DFT results

Compound  Space group  Case  Theory  Remark  Result  experiment
SnPtPd2  #123  -  r2SCAN  -  N(E) within ~0.4 eV of EF 0.327 states/eV per atom; max. Γ phonon freq. (computed cell) 204.3 cm-1; enthalpy of mixing ΔH_mix from the Pm-3m end members Pt3Sn and Pd3Sn -16.31 meV atom⁻¹  -
Cu8Ru3Ni  #164  with the lattice vectors of Co3NiCu8  BEEF-vdW  -  N(E) within ~0.4 eV of EF 0.717 states/eV per atom  -
FeIr3  P4/mmm  -  LDA (VWN)  -  N(E) within ~0.4 eV of EF 1.125 states/eV per atom; largest atomic spin magnetic moment 1.944 μB  -
Ga2InP2Sb  #8  -  AM05  -  N(E) within ~0.4 eV of EF 0.069 states/eV per atom  -
InCu4  #87  -  r2SCAN  -  N(E) within ~0.4 eV of EF 0.287 states/eV per atom; max. Γ phonon freq. (computed cell) 202.3 cm-1  -
Al2ZnTi3  #123  -  PBEsol  -  N(E) within ~0.4 eV of EF 0.910 states/eV per atom  -
SnSc6SiO2  #225  -  rMS-RPBEl  -  N(E) within ~0.4 eV of EF 0.930 states/eV per atom; enthalpy of mixing ΔH_mix from the Pm-3m end members Sc3SnO and Sc3SiO 10.80 meV atom⁻¹  -
RuMoCr  #74  -  HSE12s  -  N(E) within ~0.4 eV of EF 0.609 states/eV per atom; shear modulus (VRH average) 120.7 GPa; VRH-averaged elastic modulus E 317.5 GPa; max. Γ phonon freq. (computed cell) 397.4 cm-1; enthalpy of mixing ΔH_mix from the Fd-3m end members Cr2Ru and Mo2Ru -17.93 meV atom⁻¹; Poisson's ratio from the Hill-averaged bulk and shear moduli 0.316  -
Co2YGe2  #69  -  r2SCAN  -  N(E) within ~0.4 eV of EF 0.605 states/eV per atom  -
CdZnAu2La  #22  -  WC  -  N(E) within ~0.4 eV of EF 0.519 states/eV per atom  -
Sn2Ru  #140  -  PBEsol  -  N(E) within ~0.4 eV of EF 0.651 states/eV per atom  -
Al4N2PAs  #121  -  PBEsol  -  N(E) within ~0.4 eV of EF 0.179 states/eV per atom; max. Γ phonon freq. (computed cell) 543.5 cm-1  -
RuGe  Pnma  on the lattice of NiGe  PBEsol  -  N(E) within ~0.4 eV of EF 0.788 states/eV per atom; max. Γ phonon freq. (computed cell) 329.5 cm-1  -
Mn3Si  Pm-3n  -  PBEsol+SOC  -  N(E) within ~0.4 eV of EF 1.410 states/eV per atom; largest atomic spin magnetic moment 0.553 μB; largest absolute orbital contribution to an atom's magnetic moment 0.009 μB  Mn3Si (Fm-3m): ordered moment 1.72 μB (single crystal, for Mn, single-crystal neutron diffraction)
Hg3CdSb4As4  #160  -  HSE06  -  N(E) within ~0.4 eV of EF 0.322 states/eV per atom  -
BaAuSnGe2  I4mm  -  PBEsol  -  N(E) within ~0.4 eV of EF 0.296 states/eV per atom; max. Γ phonon freq. (computed cell) 178.4 cm-1; enthalpy of mixing ΔH_mix from the I4mm end members BaAuSn3 and BaAuGe3 14.69 meV atom⁻¹  -
Co3RhSi8  P422  -  MS2  -  N(E) within ~0.4 eV of EF 0.317 states/eV per atom  -
trigonal BaSi2  -  -  MS-B86bl  -  N(E) within ~0.4 eV of EF 0.271 states/eV per atom  -
BiZr2Ti2Sb  #63  -  SOGGA  -  N(E) within ~0.4 eV of EF 0.953 states/eV per atom  -
Ag3CuRh  #8  -  PBEsol  -  N(E) within ~0.4 eV of EF 0.643 states/eV per atom; shear modulus (VRH average) 42.17 GPa; VRH-averaged elastic modulus E 115.7 GPa; max. Γ phonon freq. (computed cell) 204.1 cm-1; enthalpy of mixing ΔH_mix from the I4/m end members RhCu4 and RhAg4 54.21 meV atom⁻¹; Poisson's ratio from the Hill-averaged bulk and shear moduli 0.372  -
Ir2Ru4CrTi  #65  -  PBEsol+SOC  -  N(E) within ~0.4 eV of EF 0.999 states/eV per atom  -
Zn2CaBaGe2  #44  -  HISS  -  N(E) within ~0.4 eV of EF 0.121 states/eV per atom; enthalpy of mixing ΔH_mix from the P63/mmc end members BaZnGe and CaZnGe 31.46 meV atom⁻¹  -
Zr2Te4SeS  Pm  -  LDA  -  N(E) within ~0.4 eV of EF 0.211 states/eV per atom  -
Sc4Te7Se  #8  -  HSE06  -  N(E) within ~0.4 eV of EF 0.230 states/eV per atom  -
Al3N2As  #186  -  r2SCAN  -  N(E) within ~0.4 eV of EF 0.084 states/eV per atom  -
Al5B2P2Sb5  #160  with the lattice vectors of Al5B2P2As5  LDA  -  N(E) within ~0.4 eV of EF 0.126 states/eV per atom  -
Mg2HfZr3In6  I4mm  -  r2SCAN+D3(BJ)-ATM  -  N(E) within ~0.4 eV of EF 0.485 states/eV per atom  -
SnZr3STe7  P3m1  -  HSE06  -  N(E) within ~0.4 eV of EF 0.168 states/eV per atom  -
SnCdSe  #156  -  PBEsol  -  N(E) within ~0.4 eV of EF 0.353 states/eV per atom; max. Γ phonon freq. (computed cell) 144.3 cm-1  -
Ga3Ag3S3Te2Se  #157  -  r2SCAN  -  N(E) within ~0.4 eV of EF 0.461 states/eV per atom  -
TiMoGeC3  P3m1  -0.8% biaxial strain in the (0001) plane  OFR2  -  N(E) within ~0.4 eV of EF 0.185 states/eV per atom  -
CuIn2O4  #130  -  PBEsol  not the ground state  N(E) within ~0.4 eV of EF 0.156 states/eV per atom; degree of spin polarisation around EF 50.28 %; largest atomic spin magnetic moment 0.534 μB  -